PBE gives Ru<sub>3</sub>CoSi<sub>4</sub> in Pm (at 8 GPa) a theoretical energy gap of 0.00 eV. GLLB-SC gives NiAs-type MgTe a theoretical energy gap of 2.35 eV. As measured, MgTe (phase not stated) has a band gap of 3.5 eV (approximate). PW91 predicts that NiZnSn2 in P-3m1 (-1.5% biaxial strain in the (11-20) plane) has a density of states within about 0.2 eV of the Fermi energy of 0.376 states/eV per atom and a ⟨v<sub>F</sub>⟩ of 9.059 10⁵ m/s. PET-MAD-S 1.6 (machine-learned potential) predicts that SnBaCs<sub>2</sub>Br<sub>2</sub>Cl<sub>4</sub> in I4/mmm (remark: without LO-TO splitting) has a highest phonon wavenumber at q = 0 (without LO–TO splitting) of 248 cm-1. PET-OMAD-S (machine-learned potential) gives V<sub>3</sub>IrO<sub>6</sub> in R3m (-1.5% isotropic strain within the (0001) plane) a strain energy of 5.289 meV/atom and an average in-plane stress (tensile positive) of -2.731 GPa. PET-OMat-S (machine-learned potential) predicts that HgMg<sub>5</sub>Se<sub>5</sub>Te in P3m1 (remark: without LO-TO splitting) has a highest phonon wavenumber at q = 0 (without LO–TO splitting) of 306 cm-1. PBE gives LiZnP in F-43m a cell length a of 5.742 Å, a ρ of 3.623 g cm⁻³, an average nearest-neighbor distance of 2.487 Å, a shortest Zn nearest-neighbour distance of 2.487 Å and a largest Zn–ligand distance in the first coordination shell of 2.487 Å. When it is measured, a = 5.779 Å (MgAgAs type). GLLB-SC predicts that 3C-SiC in F-43m (sheared by +4.5% between the [001] and [110] axes) has a theoretical direct band gap of 5.162 eV. When unstrained SiC (3C, F-43m) is measured, the smallest direct gap is 6.0 eV (298 K). MACE-MPA-0 (machine-learned potential) gives Bi<sub>2</sub>Cu<sub>4</sub>Na in R-3m (remark: doubtful: it relaxed to a cell whose proportions differ from the given one's by over 8%) a Voigt–Reuss–Hill shear modulus of 6.80 GPa, a Young's modulus E in the Hill approximation of 19.16 GPa, an elastic stiffness coefficient c<sub>11</sub> of 67.50 GPa, an elastic stiffness coefficient c<sub>12</sub> of 41.96 GPa, an elastic stiffness coefficient c<sub>13</sub> of 22.78 GPa and an elastic stiffness coefficient c<sub>33</sub> of 34.11 GPa. PBE gives ordered AlIn0.5Ga0.5O3 in R3 a CBM effective mass of 0.29 m_e. EAM (force field) gives Co in Fd-3m a cell volume per atom of 12.2 A^3/atom. Experiment gives Co (Fm-3m) a volume of 11.17 Å³/atom (diffraction). PBEsol predicts that NbTaNa<sub>2</sub>O<sub>6</sub> in P4/mmm (-4.5% isotropic strain within the (001) plane) has a cell length a of 3.767 Å, a cell parameter along the c axis of 8.016 Å, a ρ of 6.071 g cm⁻³, an average nearest-neighbor distance of 2.062 Å, a shortest Na nearest-neighbour distance of 2.663 Å and a largest Na–ligand distance in the first coordination shell of 2.762 Å. WC gives a two-dimensional crystal of CrSbS<sub>3</sub> (strained +1.2% along both in-plane axes) a density of states within about 0.2 eV of the Fermi energy of 0.491 states/eV per atom, a spin polarisation of the electronic states near the Fermi level of 98.54 %, a maximum local spin moment of 3.160 μB, a strain energy of 1.747 meV/atom and an average in-plane stress (tensile positive) of 0.752 N/m. PBEsol predicts that NiRuSi<sub>2</sub> in P2<sub>1</sub> (+2% isotropic strain within the (001) plane) has a cell volume per atom of 12.2 A^3/atom. PBE predicts that BaCd2P2 in P-3m1 (-2.4% biaxial strain in the (0001) plane) has a theoretical energy gap of 0.77 eV. In experiments on unstrained BaCd2P2 (P-3m1), the band gap is 1.46 eV (powder, photoluminescence). SevenNet-l3i5 (machine-learned potential) predicts that Ga<sub>4</sub>ZnCdO<sub>8</sub> in F-43m has a bulk modulus B<sub>0</sub> of 164 GPa.